Simulation summary

At the HSE06@PBE level, a freestanding sheet of NbNaCl6 (+3% in-plane biaxial strain) shows an electron affinity (EA) of 4.67 eV.
At the PBEsol level, K6S2HCl in C2 (remark: doubtful) shows a directional harmonic mean hole mass ⟨1/mh*⟩⁻¹ of 5.200 m₀.
According to rVV10, Mo2WNbTe8 in P-6m2 has a volume per atom of 26.9 Å³ per atom.
In experiments on unstrained TiC (Fm-3m), the volume is 10.13 Å³/atom (diffraction). According to PET-OMat-S (machine-learned potential), rock-salt TiC in Fm-3m ((001)-plane biaxial strain: +1.5%) has a volume per atom of 10.4 Å³ per atom.
According to PBE, WC-type NbN in P-6m2 ((0001)-plane biaxial strain: +0.5%) has a strain along the (0001) plane normal of -0.170 %.
According to LDA, Al2B4N3P3 in P3m1 (remark: doubtful: it includes the strain energy of another functional's geometry) has a heat of formation of -0.15 eV atom⁻¹.
According to MACE-MPA-0 (machine-learned potential), TaMg7 in Fm-3m (uniaxially strained by +3% along [001], zero transverse strain) has a strain energy per atom of 3.626 meV/atom and an axial stress under uniaxial loading (tensile positive) of 1.802 GPa.
At the HSEsol level, Mn2OSe in P-4m2 shows a maximum local spin moment of 4.257 μ_B.
At the optB88-vdW level, Hf2CN in R-3m shows a density of states within about 0.2 eV of the Fermi energy of 0.216 states/eV per atom and a mean carrier speed at the Fermi energy of 9.312 10⁵ m/s.
According to LDA, CoPdGeSi in Pm has a mass density of 8.373 g/cc, an average nearest-neighbor distance ⟨dNN⟩ of 2.312 angstrom, a unit-cell edge length a of 5.364 angstrom, a cell parameter along the b axis of 3.277 angstrom, a c lattice constant of 6.004 angstrom and an angle between the a and c axes of the conventional cell of 90.47 deg.
Experiment gives TaN (ε, P-62m) a Young's modulus of 575.65 GPa (293 K). At the PBEsol level, TaN in P6_3/mmc shows a density of states within about 0.2 eV of the Fermi energy of 0.168 states/eV per atom, a mean carrier speed at the Fermi energy of 4.382 10⁵ m/s, a Hill shear modulus of 231.3 GPa, a VRH Young's modulus of 572.6 GPa, an elastic tensor component C11 of 681.7 GPa and an elastic tensor component C12 of 238.1 GPa.
According to rigid-ion Morse (force field), TiZrSr2O6 in I4/m has a volume per atom of 13.1 Å³ per atom.
According to PBEsol, HgCaGeSb2 in P-6m2 ((0001)-plane biaxial strain: -0.8%) has a density of states within about 0.2 eV of the Fermi energy of 0.580 states/eV per atom.
According to PBEsol, PbSi3C2Ge2 in P3m1 (lattice parameters set to HfSi3C2Ge2 values) has a density of states within about 0.2 eV of the Fermi energy of 0.191 states/eV per atom.
According to WC, AlCrTi4N2 in P-6m2 (-0.5% strain applied along the [0001] axis) has a calculated bandgap of 0.00 eV.
Measurements on GeO2 (P42/mnm) find a volume of 9.23 Å³/atom (diffraction). According to PBEsol, fluorite-type GeO2 has a volume per atom of 9.0 Å³ per atom.